DFT results

DFT (r2SCAN) run on CoCu2O3 (P2_1/m) finished: largest spin moment on one atom = 2.650 μB
PBE+U run on Fe9Ca2Sr2O17 (C2) finished: largest spin moment on one atom = 4.290 μB
hybrid DFT (HSE06) run on VZr2HfO8 (Pmm2) finished: largest spin moment on one atom = 0.876 μB
PBE+U run on Cr2S3O10 (P2_1/m) finished: largest spin moment on one atom = 3.760 μB
DFT (r2SCAN) run on VTaO5 (Pnma) finished: largest spin moment on one atom = 0.000 μB
DFT-PBE run on cesium trichlorocobaltate(II) (P6_3/mmc) (remark: doubtful) finished: largest spin moment on one atom = 2.479 μB; vs experiment: ordered moment 3.11 μB (single crystal, for Co, neutron diffraction)
DFT-PBEsol run on Ni4Cr (I4/m), in the NbNi4 lattice (remark: doubtful) finished: largest spin moment on one atom = 0.426 μB
HSE03 run on VHf3S8 (P-3m1), (0001) in-plane biaxial strain of +2% finished: largest spin moment on one atom = 1.160 μB
DFT-PBEsol run on manganese metagermanate (R3c) (remark: not the ground state) finished: largest spin moment on one atom = 4.327 μB; vs experiment: MnGeO3 (orthopyroxene (enstatite type), Pbca): ordered moment 4.37 μB (for Mn, 1.1 K, first Mn sublattice, neutron diffraction)
DFT-PBE run on Bi3FeHf5 (P6_3/mcm) finished: largest spin moment on one atom = 0.000 μB
DFT-PBE run on lithium nickel phosphate (R-3) finished: largest spin moment on one atom = 1.585 μB; vs experiment: LiNiPO4 (Pnma): ordered moment 2.2 μB (for Ni, give or take 0.2, at 5 K, by neutron diffraction, on a single crystal)
DFT-PBE run on CrCsP2Se7 (C2), under an applied pressure of 1.5 GPa finished: largest spin moment on one atom = 2.824 μB
DFT (r2SCAN) run on Mn2CaSb2 (P-3m1), (0001) in-plane biaxial strain of -2.4% finished: largest spin moment on one atom = 4.186 μB; vs experiment: unstrained Mn2CaSb2 (trigonal CaAl2Si2-type, P-3m1): ordered moment 2.8 μB (for Mn, neutron diffraction)
LAK run on corundum-type chromium sesquioxide, (0001) in-plane biaxial strain of -0.5% finished: largest spin moment on one atom = 2.765 μB; vs experiment: unstrained Cr2O3 (corundum, R-3c): ordered moment 2.8 μB (for Cr, neutron diffraction)
PBE+U run on Mn2ScF8 (I-42m) finished: largest spin moment on one atom = 4.340 μB
hybrid DFT (HSE06) run on manganous oxide (R-3m) finished: largest spin moment on one atom = 4.255 μB; vs experiment: ordered moment 4.61 μB (for Mn, 2 K, neutron powder diffraction)
DFT (r2SCAN) run on VRh3O6 (Cmmm) finished: largest spin moment on one atom = 1.810 μB
WC run on Co3O4 (Fd-3m) finished: largest spin moment on one atom = 2.077 μB; vs experiment: ordered moment 3.26 μB (spinel, powder, for Co, 4.2 K, neutron diffraction)
optB86b-vdW run on HfVTi2O8 (Cmm2) finished: largest spin moment on one atom = 0.889 μB
DFT (r2SCAN) run on TlMnZr2F11 (C2/m) finished: largest spin moment on one atom = 4.660 μB
DFT-PBE run on Sc3Fe20B6 (Fm-3m) finished: largest spin moment on one atom = 2.170 μB
DFT (r2SCAN) run on MoVCl6 (P-31m) finished: largest spin moment on one atom = 1.916 μB
rev-vdW-DF2 run on copper chromium thiophosphate (C2) finished: largest spin moment on one atom = 2.797 μB
LAK run on LiNbO3-type FeInO3 (R3c), (11-20) in-plane biaxial strain of +2% (remark: not the ground state) finished: largest spin moment on one atom = 4.165 μB
DFT-PBE run on MnCdS2 (P3m1) (remark: not the ground state) finished: largest spin moment on one atom = 4.799 μB
DFT-PBE run on Al6Cu2Ni4La (Immm) finished: largest spin moment on one atom = 0.000 μB
DFT-PBE run on MgP2Cr2O10 (P1), in the MgP2Mo2O10 lattice finished: largest spin moment on one atom = 2.283 μB
DFT-PBEsol run on MnGa2Si (Fm-3m), in the Ni2MnSi lattice finished: largest spin moment on one atom = 0.281 μB
PBE+U run on VNi3AsO8 (C2/m) finished: largest spin moment on one atom = 1.790 μB
PBE+U run on FeCdK2F6 (P4/mmm) finished: largest spin moment on one atom = 3.770 μB
DFT (r2SCAN) run on EuNbO3 (Pm-3m) finished: largest spin moment on one atom = 6.550 μB
DFT (r2SCAN) run on V6NbBa4O16 (I-43m) finished: largest spin moment on one atom = 1.720 μB